Calculated properties

formula	symmetry	system	expt.	theory	remark	result
rhombohedral KNb3Mo2O14	R-3m	-	-	DFT-HSE06	-	magnetization M 0.00 μB/atom
BaHfN2	P4/nmm	-	band gap = 2.17 eV (polycrystal, optical absorption edge)	DFT-HSE06	-	calculated bandgap 2.28 eV
rhombohedral Rb2PbW3O12	R32	element: O	-	DFT-r2SCAN	-	surface oxygen vacancy formation energy -0.38 eV
B-type Nd2O3	-	(20-1) surface plane	-	r2SCAN+U	-	surface energy 0.84 J m⁻²
orthorhombic Zr5Pt2In4	Pnnm	(201) surface plane	-	DFT-r2SCAN	-	electron work function 4.10 eV
rhombohedral K3WO5	R-3m	-	-	DFT-r2SCAN	-	ρ_calc 3.43 g cm⁻³; cohesion energy 4.82 eV per atom
hexagonal WOs3Ir3	P63/m	(12-31) surface plane	-	DFT-r2SCAN	-	surface energy 3.48 J m⁻²
CsNa2TlHfO4	Ima2	-	-	r2SCAN+rVV10	-	magnetization M 0.00 μB/atom
ScTi4N5	Immm	(010) surface	-	DFT-r2SCAN	on (010), O next to Sc, H to N	r2SCAN dissociative adsorption energy of H2O (adjacent fragments) -0.81 eV
Sc2Hf6N7	Fm-3m	-	-	DFT (LDA)	-	ρ_calc 11.85 g cm⁻³; energy relative to competing phases 0 meV/atom; N(EF) 0.34 per eV per atom
rhombohedral Mg3SiTe	R-3m	-	-	r2SCAN+rVV10	-	enthalpy of formation -0.50 eV per atom
monoclinic Zr3Fe5Al	C2/m	-	-	DFT-r2SCAN	-	maximum magnetic moment on an individual atom 2.57 μ_B; Js 0.66 T; magnitude of the spin polarization at the Fermi level 11 %; E(lowest non-FM order) − E(FM) 31 meV per magnetic atom